As measured, unstrained BaTiO3 (P4mm) has an electronic permittivity of 5.76 (approximate, square of visible refractive index 2.4). As measured, unstrained BaTiO3 (orthorhombic, Amm2) has a refractive index of 2.395 (at 589 nm, least principal value). We ran DFT (LDA) on BaTiO3 (barium titanate) [Amm2, orthorhombic] ((001) biaxial strain, ε = +1.5%) and found that its mean electronic relative permittivity is 5.579 and its long-wavelength refractive index (mean over directions) is 2.362.
Measurements on unstrained SiO2 (P41212) find an electronic permittivity of 2.2 (along c). Measurements on unstrained SiO2 (cristobalite, P41212) find a refractive index of 1.49 (at 589 nm, single listed index). Measurements on unstrained SiO2 (α-cristobalite, P41212) find a size of the birefringence of 0.003 (single crystal, average value for the natural mineral). We ran DFT (LDA) on α-cristobalite SiO2 [P41212] (+1.5% biaxial strain in the (001) plane) and found that its mean electronic relative permittivity is 2.225, its long-wavelength refractive index (mean over directions) is 1.492 and its birefringence (extraordinary less ordinary index) is -0.006.
When K2Sb2Al2O7 [P-3m1, trigonal] (strained +1.2% in shear between [1-100] and [0001]) is calculated with DFT-PBEsol, the mean electronic relative permittivity is 3.207 and the long-wavelength refractive index (mean over directions) is 1.791.
We ran DFT-r2SCAN on BaLiAgGeSe4 [I-4, tetragonal] (ε_[001] = +3%, uniaxial) (remark: doubtful) and found that its mean electronic relative permittivity is 5.884 and its long-wavelength refractive index (mean over directions) is 2.426.
We ran DFT-PBEsol on YSc4InN6 [Cm, monoclinic] (strained +1.2% in shear between [010] and [001]) (remark: doubtful) and found that its mean electronic relative permittivity is 10.39 and its long-wavelength refractive index (mean over directions) is 3.224.
When ordered Ge0.5Si0.5O2 [Cmmm, orthorhombic] (at a pressure of 6 GPa) is calculated with PBE+D3, the mean electronic relative permittivity is 3.802.
Measurements on BN (F-43m) find an electronic permittivity of 4.46. Measurements on BN (hexagonal layered (hBN), P63/mmc) find a size of the birefringence of 0.9 (single crystal, at 250 nm, optically negative, imaging spectroscopic ellipsometry). Measurements on BN (phase not stated) find a refractive index of 2.117 (at 589 nm, cation coordination 4, mean if anisotropic). We ran DFT (LDA) on w-boron nitride and found that its mean electronic relative permittivity is 4.593, its long-wavelength refractive index (mean over directions) is 2.143 and its birefringence (extraordinary less ordinary index) is 0.037.
When Sb2O3 (Fd-3m) is measured, the refractive index is 2.087 (at 589 nm). We ran PBE+D3(BJ)-ATM on Sb2O3 (antimony trioxide) [P-3m1, trigonal] (remark: doubtful) and found that its mean electronic relative permittivity is 10.92 and its long-wavelength refractive index (mean over directions) is 3.304.
As measured, CsCl (Pm-3m) has an electronic permittivity of 2.6. We ran DFT-PBEsol on α-CsCl [Pm-3m] and found that its mean electronic relative permittivity is 2.984.
Experimentally, CaF2 (Fm-3m) has an electronic permittivity of 2.045 (fluorite) and a refractive index of 1.4 (at 4000 nm). Experimentally, CaF2 (Fm-3m) has a size of the birefringence of 0.0025 (evaporated film, from columnar microstructure, optic axis normal to film). When fluorite calcium fluoride is calculated with DFT-r2SCAN, the mean electronic relative permittivity is 2.199, the long-wavelength refractive index (mean over directions) is 1.483 and the birefringence (extraordinary less ordinary index) is 0.000.
We ran DFT-PBE on ordered In0.25Sc0.75N [Pmm2, orthorhombic] (remark: doubtful) and found that its mean electronic relative permittivity is 7.452 and its long-wavelength refractive index (mean over directions) is 2.730.
When Sn2AlTaO6 [P4/mmm, tetragonal] is calculated with DFT (LDA) (remark: doubtful), the mean electronic relative permittivity is 7.635.
When ordered In0.5Al0.5N [P3m1, trigonal] (+1.5% strain along the [0001] axis, no transverse cell relaxation) is calculated with DFT-PBEsol (remark: doubtful), the mean electronic relative permittivity is 6.682.
Experimentally, unstrained AlP (sphalerite, F-43m) has an electronic permittivity of 7.5 (derived from refractive index measurements). Experimentally, unstrained AlP (zincblende, F-43m) has a refractive index of 3.1. We ran DFT (LDA) on zinc-blende AlP [F-43m] (on the lattice of GaP) and found that its mean electronic relative permittivity is 8.291, its long-wavelength refractive index (mean over directions) is 2.880 and its birefringence (extraordinary less ordinary index) is 0.000.
When ZrTiCo2Bi2 [P-4m2] (on the lattice of ZrTiCo2Sb2) is calculated with BLYP (remark: doubtful), the mean electronic relative permittivity is 21.94 and the long-wavelength refractive index (mean over directions) is 4.684.
We ran PBE+D3(BJ) on ordered In0.5Ga0.5S [P-6m2, hexagonal] (at a pressure of 1 GPa) (remark: doubtful) and found that its mean electronic relative permittivity is 7.070.
In the lab, SrSe (Fm-3m) shows an electronic permittivity of 4.9 (rock-salt) and a refractive index of 2.22 (at 589 nm). When SrSe [Fm-3m] is calculated with DFT (LDA), the mean electronic relative permittivity is 5.564, the long-wavelength refractive index (mean over directions) is 2.359 and the birefringence (extraordinary less ordinary index) is 0.000.
We ran DFT-PBEsol on Cd6S5Se [P3m1] (remark: doubtful) and found that its mean electronic relative permittivity is 6.851 and its long-wavelength refractive index (mean over directions) is 2.618.
We ran DFT-PBE on ordered Hf0.25Zr0.75O2 [P-4m2, tetragonal] and found that its mean electronic relative permittivity is 5.371, its long-wavelength refractive index (mean over directions) is 2.317 and its birefringence (extraordinary less ordinary index) is -0.148.
In experiments on LiI (Fm-3m), the electronic permittivity is 3.82 (square of refractive index, labelled sodium D line) and the refractive index is 1.96 (at 470 nm, Eu-activated). We ran DFT-PBEsol on LiI (lithium iodide) [Fm-3m, cubic] and found that its mean electronic relative permittivity is 4.343, its long-wavelength refractive index (mean over directions) is 2.084 and its birefringence (extraordinary less ordinary index) is 0.000.
We ran DFT-PBEsol on ordered ZnSe0.5Te0.5 [P-4m2, tetragonal] (remark: doubtful) and found that its mean electronic relative permittivity is 8.640 and its long-wavelength refractive index (mean over directions) is 2.939.
Experiment gives GeO2 (P42/mnm) an electronic permittivity of 4.1 (in the basal plane) and a refractive index of 2.05 (tetragonal, rutile). When rutile GeO2 [P42/mnm] is calculated with DFT-PBE (remark: doubtful), the mean electronic relative permittivity is 4.562 and the long-wavelength refractive index (mean over directions) is 2.136.
We ran DFT-PBEsol on Al2NP [Cm, monoclinic] (remark: doubtful) and found that its mean electronic relative permittivity is 8.377.
When ordered Ga0.2Al0.8Sb [Imm2, orthorhombic] ((100) biaxial strain, ε = +0.75%) is calculated with DFT-PBEsol (remark: doubtful), the mean electronic relative permittivity is 13.28 and the long-wavelength refractive index (mean over directions) is 3.644.